According to LDA, CuZnI3Br in P1 has a N(E) within ~0.2 eV of EF of 1.104 states/eV per atom.

At the r2SCAN level, Si11C in P3m1 (remark: without LO-TO splitting) shows a maximum zone-center phonon frequency (no LO-TO splitting) of 717 cm^-1.

At the HSE06 level, the potassium chromium hydride K2CrH5 in P4/mmm (remark: not the ground state) shows a formation energy of -0.24 eV per atom.

According to MVS, GaSiCN in P3m1 (lattice fixed to that of AlSiCN) has a calculated E_gap of 3.91 eV.

At the PBEsol level, the Zr-Pd-Ag compound Zr2Pd3Ag in P4mm shows a C33 of 270.2 GPa, a C44 of 62.51 GPa, a direction-averaged Drude plasma frequency of 4.014 eV, an ωp (basal plane) of 4.324 eV, a bare c-axis plasma frequency ωp,c of 3.308 eV and a mean ρ0 × λ over crystal directions of 18.24 10⁻¹⁶ Ω m².

At the M06-2X level, the silver scandium telluride AgScTe2 in P-4m2 shows a calculated smallest valence-to-conduction band gap at the same k-point of 5.091 eV.

At the MACE-MPA-0 (machine-learned potential) level, Zr2TaCN in C2 shows a volume per atom of 14.1 Å^3/atom.

At the HSE06 level, CsSnFBr2 in P21/m (at 1.5 GPa) shows a volume per atom of 30.0 Å^3/atom.

At the PET-OMat-S (machine-learned potential) level, the silver zinc tin telluride Ag2ZnSnTe4 in I-4 (+2.25% isotropic strain within the (001) plane) shows a lowest Γ-point phonon frequency excluding acoustic modes (imaginary reported as negative) of 30.73 cm^-1.

According to PET-OMat-S (machine-learned potential), AgInTe2 in R3m (remark: without LO-TO splitting) has a maximum zone-center phonon frequency (no LO-TO splitting) of 169 cm^-1. As measured, AgInTe2 (I-42d) has a highest zone-centre phonon of 168 cm⁻¹ (far-infrared reflectivity).

According to r2SCAN+D3(BJ), BiSb3Te4I4 in P3m1 has a reciprocal of the direction-averaged inverse hole effective mass of 0.750 m0, a frequency of the highest optical mode at Γ in the computed cell of 175.2 cm^-1 and an energy of mixing ΔE_mix (reference states: BiTeI and SbTeI, both in space group P3m1) of -0.348 meV atom⁻¹.

According to WC, Sr4BrCl7 in Pm has a calculated E_gap of 5.09 eV.

At the HSE06 level, the indium aluminum oxide InAlO3 in R3m shows a calculated smallest valence-to-conduction band gap at the same k-point of 4.159 eV.

At the PET-OMat-S (machine-learned potential) level, the zirconium molybdenum platinum silicide Zr3MoPt2Si3 in Amm2 (remark: without LO-TO splitting) shows a maximum zone-center phonon frequency (no LO-TO splitting) of 366 cm^-1.

According to r2SCAN+rVV10, RbHgAlF6 in P312 has a calculated E_gap of 3.82 eV.

According to r2SCAN-L, CdHgSb2As2 in Pm has a N(E) within ~0.4 eV of EF of 0.374 states/eV per atom.

At the r2SCAN level, CoGe2 (cobalt digermanide) in Cmce (+0.75% isotropic strain within the (001) plane) shows a N(E) within ~0.4 eV of EF of 0.400 states/eV per atom, an energy relative to the unstrained structure of 1.413 meV atom⁻¹ and a mean in-plane stress σ∥ (positive = tensile) of 2.067 GPa.

According to SevenNet-l3i5 (machine-learned potential), ZnGaAlSeTe3 in P1 (lattice fixed to that of ZnInAlSeTe3) (remark: without LO-TO splitting) has a maximum zone-center phonon frequency (no LO-TO splitting) of 309 cm^-1.

At the HSE06 level, CsRb3TeSe in I212121 shows an avg. distance from Se to its 8 NNs of 3.582 Å.

At the r2SCAN level, the Ni-Pt-Cu-Ga compound NiPt5Cu4Ga2 in C2/m (at 12 GPa) shows a lowest Γ-point phonon frequency excluding acoustic modes (imaginary reported as negative) of 29.20 cm^-1.

At the r2SCAN level, AgLi2PS4 in I-42m shows a theoretical density of 2.932 g cm⁻³, a mean nearest-neighbour distance of 2.210 Å, a length of lattice vector a of 5.592 Å, a c-axis lattice parameter of 10.18 Å and a ⟨dNN⟩ (Li site, 4-fold coordination) of 2.404 Å.

At the PBEsol level, the Li-Ti-Pt-Tl compound LiTiPtTl in F-43m shows a reciprocal of the direction-averaged inverse hole effective mass of 0.904 m0, a shear modulus (VRH average) of 47.78 GPa, a Young's modulus E in the Hill approximation of 127.8 GPa, a C11 of 162.2 GPa and a C12 of 116.2 GPa.

At the WC level, AgSnSb in P3m1 shows a N(E) within ~0.2 eV of EF of 0.470 states/eV per atom and an average band velocity magnitude at EF of 9.983 10⁵ m/s.

At the r2SCAN level, Ta4AuC2P in P-6m2 shows a phonon-induced electrical resistivity parallel to the basal plane at 300 K of 26.90 micro-ohm cm, a phonon-induced electrical resistivity in the c direction at 300 K of 48.21 micro-ohm cm, a total EPC strength λ of 0.482 and a mean free path of electrons at 300 K of 5.321 nm.

At the MACE-MPA-0 (machine-learned potential) level, Ba3Bi2O8 in R-3m shows a volume per atom of 19.5 Å^3/atom.

According to PBEsol, the yttrium copper boride Y2Cu6B in Fm-3m (remark: without LO-TO splitting) has a maximum zone-center phonon frequency (no LO-TO splitting) of 397 cm^-1.

According to HSE12s, rock-salt InP in Fm-3m has a volume per atom of 20.5 Å^3/atom. Measurements on InP (F-43m) find a volume of 25.27 Å³/atom (diffraction).

At the PBEsol level, RaAs2O6 in P-31m shows a C13 of 54.89 GPa, a C33 of 160.2 GPa, a C44 of 40.28 GPa, a νH of 0.292, an isotropic aggregate VP of 5.438 km/s and an isotropic aggregate VS of 2.946 km/s.

At the optB88-vdW level, the zirconium tin oxide ZrSnO4 in Cmmm (at 4 GPa) shows a volume per atom of 12.5 Å^3/atom.

At the PBEsol level, the Mg-Ru-Ni-Al compound MgRuNiAl in F-43m shows a calculated E_gap of 0.00 eV.

According to PBEsol, the rubidium gold sulfide RbAu3S2 in P-3m1 has a formation energy of -0.41 eV per atom.

At the PBEsol level, LaMgNi2Ga2 in P-3m1 (at 3 GPa) shows a N(E) within ~0.2 eV of EF of 0.602 states/eV per atom.